Computed values

Task: estimate the HSE06 result for Ag4CdFe2SnO8 (space group P1).
Answer: calculated band gap 2.10 eV

Task: estimate the r2SCAN result for hexagonal MnSb₂Zr₆ (space group P6̄2m).
Answer: calculated band gap 0.00 eV

Task: estimate the r2SCAN result for orthorhombic CrCuFePtW₄ (space group Pbcm).
Answer: calculated band gap 0.00 eV

Experiment gives O3W (P21/c) a band gap of 2.7 eV (indirect).
Task: estimate the r2SCAN result for tetragonal O₃W (space group P4mm).
Answer: calculated band gap 0.97 eV

Task: estimate the HSE06 result for rhombohedral AlFe₄GeO₈ (space group R3).
Answer: calculated band gap 1.49 eV

Task: estimate the HSE06 result for Nd2TiVO6 (space group P21/c) (remark: 4f levels left out).
Answer: calculated band gap 1.48 eV

Task: estimate the r²SCAN+U result for trigonal AlFeO₆Sc₂ (space group P31m).
Answer: calculated band gap 2.14 eV

Task: estimate the r2SCAN result for orthorhombic Cs₃IS (space group Pnma).
Answer: calculated band gap 2.28 eV

Task: estimate the r2SCAN result for Mn3Pt2Se8 (space group C2/m).
Answer: calculated band gap 0.00 eV

Q: What does r2SCAN give for rhombohedral BaCu₂S₃Sr (space group R3m)?
A: The calculated band gap is 1.32 eV.

Task: estimate the r2SCAN result for triclinic InNbO₃ (space group P1̄).
Answer: calculated band gap 0.00 eV

Task: estimate the r²SCAN+rVV10 result for monoclinic AsMoNaS (space group Pm).
Answer: calculated band gap 0.87 eV

Task: estimate the r2SCAN result for tetragonal Fe₄Ga₈Ti (space group I4/mmm).
Answer: calculated band gap 0.00 eV

Q: What does r2SCAN give for trigonal Li₄O (space group P3̄m1)?
A: The calculated band gap is 0.00 eV.

Task: estimate the G0W0 with spin-orbit coupling result for orthorhombic ordered In₀.₅Al₀.₅As (space group Pna2₁).
Answer: calculated band gap 1.75 eV

In the lab, GeMgO3 (Pbca) shows an optical gap of 5.68 eV (polycrystal, 295 K, diffuse reflectance).
Task: estimate the r2SCAN result for monoclinic GeMgO₃ (space group C2/m).
Answer: calculated band gap 4.44 eV